Simulation summary

Ti3Cu4 (I4/mmm) by rMS-RPBEl → net moment 0.06 μB/atom
orthorhombic tridymite (silica) (C222_1, orthorhombic), +2% uniaxial strain along [100], other dimensions held by HSE06 → calculated smallest direct gap 7.365 eV; vs experiment: unstrained SiO2 (P42/mnm): optical gap = 8.75 eV (single crystal, 290 K, optical absorption threshold)
CaSn2Te3 (P-3m1), +1% biaxial strain in the (0001) plane by PBEsol → mean electron mass 0.16 m_e
GeSiC (I-4m2, tetragonal), -1.5% biaxial strain in the (001) plane by GFN1-xTB (tight binding) → density of states within about 0.2 eV of the Fermi level 0.073 states/eV per atom, energy relative to the unstrained cell 5.203 meV/atom, mean in-plane stress, positive in tension -3.529 GPa
Ge3Nb3N4O6 (Amm2, orthorhombic) by SevenNet-0 (machine-learned potential) → bulk modulus 132 GPa
Li4HF3 (Pm-3m, cubic), -0.75% uniaxial strain along [111] by r2SCAN → energy relative to the unstrained cell 0.435 meV/atom, uniaxial stress, positive in tension -1.436 GPa
Ru3Co3Ni intermetallic (I4mm, tetragonal) by r2SCAN → calculated band gap 0.00 eV
Be2Si2BiAs3 (C2, monoclinic) by PBEsol → energy of formation -0.03 eV/atom